{"compound": "Ag2CuPTe4", "space_group": "I-4", "system": "interstitial sodium", "method": "the study of a defect (r2SCAN+rVV10, against HSE06's band edges)", "defect's formation energy in mid-gap, under the growth that favours it [eV]": 1.04, "interstitial's formation energy in mid-gap, from its element [eV]": -0.84}
{"compound": "γ-GeMg2O4", "method": "r2SCAN+U", "energy of the cheapest swap of two unlike atoms [eV]": 2.57}
{"compound": "CsCu4Se3", "space_group": "P4/mmm", "method": "r2SCAN", "volume [Å³/atom]": 21.1}
{"compound": "tetragonal Cl5CsPb2", "method": "r2SCAN+rVV10", "electron self-trapping energy [eV]": 0.71, "depth of the self-trapped electron's level [eV]": 2.18}
{"compound": "P2-type CoNaO2", "method": "r2SCAN", "theoretical band gap [eV]": 1.72}
{"compound": "chalcopyrite CuGaSe2", "space_group": "I-42d", "method": "r2SCAN", "electronic permittivity by r2SCAN": 9.64, "measured": "electronic permittivity = 7.3 (chalcopyrite, from refractive index squared)"}
{"compound": "CaGd2Te4", "space_group": "P2/m", "method": "r2SCAN+rVV10", "remark": "the magnetic order is undecided", "largest atomic moment [μB]": 7.03, "magnetisation [T]": 0.00, "lead of parallel spins over the best other order [meV per magnetic atom]": -1}
{"compound": "zinc-blende CdSe", "space_group": "F-43m", "method": "the study of doping limits (r2SCAN+rVV10, against HSE06's band edges)", "n-type doping limit below the conduction-band bottom [eV]": -0.89, "p-type doping limit above the valence-band top [eV]": -0.18, "lower doping limit [eV]": -0.89}
{"compound": "Al2GeRu3", "space_group": "P-3m1", "method": "r2SCAN", "shear modulus [GPa]": 121, "Young's modulus [GPa]": 309}
{"compound": "AuK3Te", "space_group": "Cmcm", "method": "r2SCAN", "density [g/cm³]": 3.67, "energy above competing phases [meV/atom]": 47, "cohesive energy [eV/atom]": 2.47}
{"compound": "Ru7Ta", "space_group": "P-6m2", "system": "interstitial nickel", "method": "r2SCAN", "binding energy of one added Ni atom [eV]": -4.52, "volume that one added Ni atom takes up [Å³]": 18.2, "change of the cell's net moment with one Ni atom added [μB]": 0.00}
{"compound": "Gd2HfN3", "space_group": "P-3m1", "method": "r2SCAN", "energy of formation [eV/atom]": -1.85}
{"compound": "F8Mn3Tl2", "space_group": "C2/m", "method": "r2SCAN+U", "theoretical least direct gap [eV]": 3.30, "theoretical band gap with spin-orbit coupling [eV]": 3.01}
{"compound": "YMoO3", "space_group": "Pnma", "method": "r2SCAN+U, quasi-harmonic to first order", "mean linear thermal expansion at 300 K by r2SCAN+U [10⁻⁶/K]": 7.0, "mean linear thermal expansion from 300 to 1000 K by r2SCAN+U [10⁻⁶/K]": 8.1, "mean Grüneisen parameter at 300 K by r2SCAN+U": 1.40, "thermal pressure coefficient at 300 K by r2SCAN+U [MPa/K]": 3.71}
{"compound": "shandite-type Rh3S2Sn2(0001) surface", "method": "r2SCAN+rVV10", "surface energy [J/m2]": 0.78}
{"compound": "Al2GaInO6", "space_group": "C2/c", "method": "r2SCAN", "depth of the self-trapped hole's level [eV]": 2.23, "hole self-trapping energy [eV]": 0.97}
{"compound": "Bi2LiPd", "space_group": "P-3m1", "method": "r2SCAN+rVV10", "remark": "with most of the surface rearranged", "elongation of the equilibrium shape": 1, "flatness of the equilibrium shape": 1.12, "share of the equilibrium shape on its main form of face [%]": 41, "mean surface energy of the equilibrium shape [J/m²]": 0.728, "formation energy of a 5 nm particle [eV per atom]": -0.228, "sphericity of the equilibrium shape": 0.96}
{"compound": "B4MoTi3W2", "space_group": "Amm2", "method": "r2SCAN", "density [g/cm³]": 9.56, "energy above competing phases [meV/atom]": 41, "cohesive energy [eV/atom]": 6.72, "states at Fermi level [per eV per atom]": 0.32}
{"compound": "Sc8Te(310) surface", "space_group": "I4/mmm", "method": "r2SCAN+rVV10", "surface energy [J/m2]": 1.23}
{"compound": "monoclinic FeGe", "system": "dilute limit of Ag doping", "method": "r2SCAN", "heat of solution of Ag [eV]": 0.81, "heat of solution of Ag at saturation [eV]": 0.81, "change of volume by one atom of Ag [Å³]": 4.2}
{"compound": "CdCu2S4Si(001) surface", "space_group": "I-42m", "system": "slab: large", "method": "the study of adsorption in HSE06 (starting from r2SCAN's structures)", "adsorption energy of H by HSE06 [eV]": 1.45}
{"compound": "Co3Mn2Si", "space_group": "Cmmm", "method": "r2SCAN", "net moment [μB/atom]": 1.52}
{"compound": "NiO10Te2V2", "space_group": "P-1", "method": "r2SCAN+U", "bulk modulus [GPa]": 68}
{"compound": "AcInSr(10-13) surface", "space_group": "P6_3/mmc", "method": "r2SCAN", "surface energy [J/m2]": 0.72}
{"compound": "HgCd5O6", "space_group": "C2/m", "system": "neutral O vacancy, O-rich", "method": "r2SCAN", "defect formation energy [eV]": 2.06}
{"compound": "Al3LiRh4", "space_group": "I4/mmm", "method": "r2SCAN", "shear modulus [GPa]": 109, "Young's modulus [GPa]": 274}
{"compound": "CaCu2Mg2(010) surface", "space_group": "Cmmm", "system": "slab: large", "method": "RPBE", "adsorption energy of H by RPBE [eV]": -0.54, "adsorption energy of S by RPBE [eV]": -2.76, "adsorption energy of H less that of S by RPBE [eV]": 2.22}
{"compound": "Sr2V3O9", "space_group": "Cc", "method": "r2SCAN", "net moment [μB/atom]": 0.00}
{"compound": "alpha-Cs2MoO4", "space_group": "Pnma", "system": "interstitial hydrogen", "method": "derived from HSE06, and from the study of a defect (r2SCAN, against HSE06's band edges)", "formation energy of H⁺ at hydrogen's donor level [eV]": 2.07}
{"compound": "CdCl2", "space_group": "I-42d", "method": "r2SCAN+rVV10", "volume [Å³/atom]": 28.1, "measured": "CdCl2 (R-3m): volume = 24.94 Å³/atom (diffraction)"}
{"compound": "Ga2Se3(01-18) surface", "space_group": "R-3m", "method": "r2SCAN+D4", "remark": "perhaps lowered by a distortion", "surface energy [J/m2]": 0.25}
{"compound": "Bi3O2Se3", "space_group": "I4/mmm", "system": "interstitial Fe", "method": "r2SCAN+rVV10, against HSE06's band edges", "defect's deepest level, from the nearer band edge [eV]": 0.34}